Computed values

r2SCAN+D4 run on VO(AsO4)·2H2O (Pc) finished: volume = 11 Å³ per atom
r2SCAN meta-GGA run on Sn3CrAg4Te8 (R-3m) finished: net magnetic moment = 0.2 μB per atom
r2SCAN+rVV10 run on AgScC2O6 (R-3) finished: volume = 11 Å³ per atom
r2SCAN+rVV10 run on Ag2Ca5Sb (I4/mcm), (105) surface plane finished: surface energy = 0.7 J/m²
r2SCAN meta-GGA run on Cu2Ca2Si (I4/mmm), (101) surface plane (remark: perhaps lowered by a distortion) finished: surface energy = 0.5 J/m²
r2SCAN+rVV10 run on SnHfLu2S6 (R3), (2-1-13) surface plane finished: surface energy = 0.7 J/m²
r2SCAN meta-GGA run on ZrZnGa22As24 (Imm2), (100) surface (remark: on the ZrZnGa10As12 side of (100), next to As and Zr) finished: barrier to splitting adsorbed H2 in r2SCAN = 0.60 eV, barrier to splitting gaseous H2 in r2SCAN = 0.24 eV, energy of H2's fragments side by side in r2SCAN = -0.54 eV, transition-state energy for splitting H2 in r2SCAN = 0.24 eV
r2SCAN+rVV10 run on Ti15S28 (P-1) finished: volume = 19 Å³ per atom
r2SCAN meta-GGA run on Ni3Si (Pm-3m) finished: calculated band gap = 0.0 eV [expt.: band gap = 0 eV (metallic, no gap)]
r2SCAN meta-GGA run on Be2ZnS3 (P6_1), (10-10) surface plane finished: ionization potential = 6.6 eV
GGA-PBEsol run on Fe2GaTe (P63/mmc) finished: formation energy = -0.1 eV per atom
HSE06 hybrid DFT run on fergusonite NbLaO4 (C2/c) finished: calculated least direct gap = 5.42 eV [expt.: band gap = 4.35 eV (monoclinic fergusonite, powder, UV-vis diffuse reflectance)]
the study of a defect (r2SCAN, against HSE06's band edges) run on Be2B2O5 (P2_1), Cu interstitial finished: defect's formation energy in mid-gap, under the growth that favours it = 4.58 eV, mid-gap cost of interstitial Cu from its element = 4.58 eV
HSE06 hybrid DFT run on Ga3Li3As4O12 (I-43d) finished: calculated least direct gap = 5.49 eV
r2SCAN meta-GGA run on V4Mg4Li3KSi16O48 (P-1) finished: shear modulus = 24 GPa, Young's modulus = 61 GPa
HSE06 hybrid DFT run on Ag7CmV7MoO8F32 (P1) finished: calculated band gap = 1.0 eV
r2SCAN+U run on CaMnGeO5 (C2/c) finished: volume = 11 Å³ per atom
r2SCAN meta-GGA run on hexagonal VB2, (10-11) surface plane finished: surface energy = 2.1 J/m²
r2SCAN meta-GGA run on Au2CuTi3 (Pmma), (021) surface plane finished: surface energy = 1.7 J/m²
r2SCAN+rVV10 run on InBe2AsTe2 (Cmc2_1) finished: density = 5.33 g/cm³, energy above competing phases = 12 meV/atom, cohesive energy = 3.50 eV/atom
r2SCAN+rVV10 run on InZrTe (P4/nmm) finished: volume = 24 Å³ per atom
r2SCAN meta-GGA run on Ga5CuS8 (P-4) finished: formation energy = -0.8 eV per atom
r2SCAN meta-GGA run on ScHfRe3Al (P63mc), (10-12) surface finished: surface energy = 2.7 J/m²
r2SCAN meta-GGA run on Ir2Nd2BaH12Te (P-3m1) finished: shear modulus = 31 GPa, Young's modulus = 78 GPa